Simulation summary

When Ca2PbF6 (#164) is calculated with GGA-PBEsol (remark: without LO-TO splitting), the highest Γ-point phonon frequency is 388 cm⁻¹. We ran SevenNet-0 (machine-learned potential) on Ir2Co3Ni (C2/m) (remark: without LO-TO splitting) and found that its highest Γ-point phonon frequency is 269 cm⁻¹. When PbCdSSe (#160) is calculated with PET-OMAD-S (machine-learned potential) (remark: without LO-TO splitting), the highest Γ-point phonon frequency is 205 cm⁻¹. We ran GGA-PBEsol on MgLiN (#62) (remark: without LO-TO splitting) and found that its highest Γ-point phonon frequency is 610 cm⁻¹. We ran SevenNet-0 (machine-learned potential) on Bi4Re2CaSr (#99) (remark: without LO-TO splitting) and found that its highest Γ-point phonon frequency is 160 cm⁻¹. When YSb (#225) (on the lattice of ScSb) is calculated with GGA-PBE (remark: without LO-TO splitting), the highest Γ-point phonon frequency is 211 cm⁻¹. We ran WC on LaRbS2 (#166) (+2% biaxial strain in the (0001) plane, other dimensions held) (remark: without LO-TO splitting) and found that its highest Γ-point phonon frequency is 230 cm⁻¹. We ran GGA-PBEsol on NbNaSe2 (#194) (-2.4% biaxial strain in the (0001) plane) (remark: without LO-TO splitting) and found that its highest Γ-point phonon frequency is 325 cm⁻¹. When AlZrB4 (#47) (+2% biaxial strain in the (001) plane, other dimensions held) is calculated with PET-MAD-S 1.6 (machine-learned potential) (remark: without LO-TO splitting), the highest Γ-point phonon frequency is 867 cm⁻¹. When CdS (#186) (on the lattice of CdSe) is calculated with GGA-PBE (remark: without LO-TO splitting), the highest Γ-point phonon frequency is 232 cm⁻¹. Experimentally, CdS (F-43m) has a highest zone-centre phonon of 246 cm⁻¹ (film, 4.1 nm, 100 K, in situ resonant Raman). When a sheet of WSe2 (+1% biaxial strain in its plane) is calculated with GGA-PBEsol (remark: without LO-TO splitting), the highest Γ-point phonon frequency is 306 cm⁻¹. When Hg3ZnTe4 (#8) is calculated with MACE-MPA-0 (machine-learned potential) (remark: without LO-TO splitting), the highest Γ-point phonon frequency is 142 cm⁻¹.